1. Ti₄Pt₃NiGe₄ [R3m, #160], +1.5% biaxial strain in the (0001) plane: PBEsol reciprocal of the direction-averaged inverse hole effective mass 0.709 m_e, E_strain 6.651 meV per atom, average of the two in-plane principal stresses (tension taken as positive) 4.329 GPa
2. Ni7Au [Fm-3m]: PBEsol bulk modulus B0 220 GPa
3. cubic MoO₃: HSEsol (remark: doubtful: the step to a band edge, which was taken from another method's bands, may not hold here) calculated Eg (direct) 1.839 eV; vs observed: MoO3 (orthorhombic alpha-MoO3, Pnma): smallest direct gap = 3.2 eV (nanostructure, diffuse reflectance spectroscopy)
4. Sc₂BiFeO₆ [R3, #146], +4.5% biaxial strain in the (11-20) plane, other dimensions held: LDA net magnetic moment μ 0.5 μB per atom
5. HfWFe2 [P4/mmm]: PBEsol V/N 14 Å^3/atom
6. TiPdGe [P6̄2m, #189], -3% biaxial strain in the (0001) plane: PBEsol strain perpendicular to the (0001) plane 3.747 %
7. Ge₂SSe [Pmn2₁, #31]: rVV10 (remark: without LO-TO splitting) highest optical phonon frequency at Γ 287 cm⁻¹
8. WMoS6 [P4mm]: r2SCAN near-Fermi-level density of states (DOS, window half-width ≈ 0.2 eV) 0.226 states/eV per atom